Within DFT-LDA, the (110) surface of α-WB (space group I41/amd) (4.4 Å film) is found to have a calculated energy gap of 0.00 eV. Experiment gives bulk WB (I41/amd) a band gap of 0 eV (a metal, no gap).

BaPbTi2O6 (space group I4mm) was studied in PBE+U, where its calculated energy gap equals 2.20 eV.

Within r2SCAN meta-GGA, tetragonal InTe (space group I4/mcm) is found to have a calculated energy gap of 0.20 eV. As measured, it has a band gap of 0.22 eV (polycrystal, optical absorption).

rutile GeO2 (space group P4_2/mnm) was studied in HSE06@PBE, where its calculated energy gap equals 3.54 eV. In experiments on it, the band gap is 4.68 eV (rutile).

Within r²SCAN+rVV10, a two-dimensional (2D) nanosheet of GeCrTe3 (space group R-3) (2-layer) is found to have a calculated energy gap of 0.52 eV. Experiment gives bulk GeCrTe3 (R-3) a band gap of 0.6 eV (indirect, approximate).

Within HSE06@PBE, InGaAlAs3(100) (space group Imm2) (4.1-Å-thick slab) is found to have a calculated energy gap of 2.14 eV.

Within r²SCAN+D3(BJ), HfTa2Mo2C5 (space group C2/m) is found to have a calculated energy gap of 0.00 eV.

Within DFT (PBE), the (111) surface of Cs2IrCl6 (space group Fm-3m) (11.7 Å film) is found to have a calculated energy gap of 0.00 eV.